Calculated properties

ilmenite-type MgSnO3 [R-3] | GLLB-SC | mean electron mass: 0.37 m_e
cubic Co₂RuSi [Fm3̄m], using the Co₂MnSi cell parameters | DFT (LDA) | density of states within about 0.2 eV of the Fermi level: 1.583 states/eV per atom | largest spin moment on one atom: 0.966 μB
D022 Pd₃Ta [I4/mmm] | DFT (PBEsol) | lowest optical phonon at the zone centre (negative if imaginary): 127.8 cm⁻¹
trigonal ordered MgS₀.₅Te₀.₅ [P3m1], (112̄0) plane strained biaxially by -1% | DFT (PBE) | calculated band gap: 1.49 eV
orthorhombic Al₂As₃Ga₂Sb [Amm2], +1.5% strain along the [010] axis, no transverse cell relaxation | hybrid DFT (HSE06) | calculated band gap: 1.08 eV
InGaS3 [R32] | MACE-MPA-0 (machine-learned potential) | energy of formation: -0.48 eV/atom
tetragonal Ca₂MnO₆Ti [P4/mmm], external pressure of 8 GPa | DFT (LDA) (remark: not the ground state) | lattice constant a: 3.711 Å | lattice constant c: 7.368 Å | density: 4.566 g/cm³ | mean distance to the nearest neighbour: 1.981 Å | shortest distance from O to its first shell of neighbours: 1.795 Å | longest distance from O to its first shell of neighbours: 1.889 Å
wurtzite boron nitride, uniaxial [11̄00] strain of +2% | DFT (PBEsol) | volume: 6.0 Å³/atom; vs expt.: unstrained BN (F-43m): volume 5.91 Å³/atom (diffraction)